Calculated properties

We ran PET-OMAD-S (machine-learned potential) on Ca2PdAu (Amm2) (remark: without LO-TO splitting) and found that its top optical phonon is 206 cm⁻¹. We ran DFT-LDA on AuRhO2 (R-3m) (remark: without LO-TO splitting) and found that its top optical phonon is 644 cm⁻¹. When TlScF6 (R-3) (pressure: 5 GPa) is calculated with MACE-MPA-0 (machine-learned potential) (remark: without LO-TO splitting), the top optical phonon is 571 cm⁻¹. When ordered AlP0.5As0.5 (P3m1) (+2.4% (0001) biaxial strain) is calculated with PET-OMAD-S (machine-learned potential) (remark: without LO-TO splitting), the top optical phonon is 399 cm⁻¹. When AgCuPS4 (I-4) (under biaxial strain of -4.5% in the (001) plane, other dimensions fixed) is calculated with GGA-PBEsol (remark: without LO-TO splitting), the top optical phonon is 544 cm⁻¹. We ran PET-MAD-S 1.6 (machine-learned potential) on Al4BP5 (I-4m2) (remark: without LO-TO splitting) and found that its top optical phonon is 641 cm⁻¹. When SbSeCl (C2/m) (+3% (100) biaxial strain) is calculated with r2SCAN+D3(BJ) (remark: without LO-TO splitting), the top optical phonon is 229 cm⁻¹. When Ta2BeNb3 (R-3m) is calculated with HSE (remark: without LO-TO splitting), the top optical phonon is 605 cm⁻¹. We ran r2SCAN+D3(BJ)-ATM on SrGeSeO6 (P312) (remark: without LO-TO splitting) and found that its top optical phonon is 742 cm⁻¹. We ran CHGNet 0.3.0+D3(BJ) (machine-learned potential) on In6As5N (P31m) (+0.5% (10-10) biaxial strain) (remark: without LO-TO splitting) and found that its top optical phonon is 344 cm⁻¹. When KNaAsH (P3m1) (on the lattice of KNaPH) is calculated with r²SCAN (remark: without LO-TO splitting), the top optical phonon is 1986 cm⁻¹. When NbRhCu4 (F-43m) is calculated with r²SCAN (remark: without LO-TO splitting), the top optical phonon is 388 cm⁻¹. We ran GGA-PBEsol on RbKSe (P4/nmm) (remark: without LO-TO splitting) and found that its top optical phonon is 153 cm⁻¹. We ran MACE-MPA-0 (machine-learned potential) on Y2NiZn (P4/mmm) (remark: without LO-TO splitting) and found that its top optical phonon is 138 cm⁻¹. We ran GFN1-xTB (tight binding) on Ga7P3As2Sb2 (R3m) (remark: without LO-TO splitting) and found that its top optical phonon is 337 cm⁻¹. We ran r²SCAN on In5N4P (R3m) (pressure: 10 GPa) (remark: without LO-TO splitting) and found that its top optical phonon is 619 cm⁻¹. We ran GGA-PBEsol on hexagonal Pd2Ge (P-62m) (applied [0001]–[11-20] shear of +1.8%) (remark: without LO-TO splitting) and found that its top optical phonon is 248 cm⁻¹. When MgNb2Ni3 (P4/mmm) (+0.8% biaxial strain in the (001) plane) is calculated with GGA-PBEsol (remark: without LO-TO splitting), the top optical phonon is 288 cm⁻¹. When delafossite CuGaO2 (R-3m) (+1.6% uniaxial strain along [0001]) is calculated with GGA-PBEsol (remark: without LO-TO splitting), the top optical phonon is 681 cm⁻¹. As measured, unstrained CuGaO2 (rhombohedral delafossite, R-3m) has a highest zone-centre phonon of 729 cm⁻¹ (Raman spectroscopy). When ScMnPt2 (I4/mmm) is calculated with GGA-PBEsol (remark: without LO-TO splitting), the top optical phonon is 270 cm⁻¹. We ran PET-MAD-S 1.6 (machine-learned potential) on Ga3Al2AsSb4 (R3m) (-0.8% strain applied along the [0001] axis) (remark: without LO-TO splitting) and found that its top optical phonon is 330 cm⁻¹. When Rb2PbSb2 (Ibam) is calculated with HSE (remark: without LO-TO splitting), the top optical phonon is 153 cm⁻¹. We ran r²SCAN on KBeP (P63/mmc) (remark: without LO-TO splitting) and found that its top optical phonon is 602 cm⁻¹. When PtN2 (Pa-3) (+1.6% biaxial strain in the (001) plane) is calculated with r²SCAN (remark: without LO-TO splitting), the top optical phonon is 879 cm⁻¹. In experiments on unstrained PtN2 (Pa-3), the highest zone-centre phonon is 892 cm⁻¹ (Raman).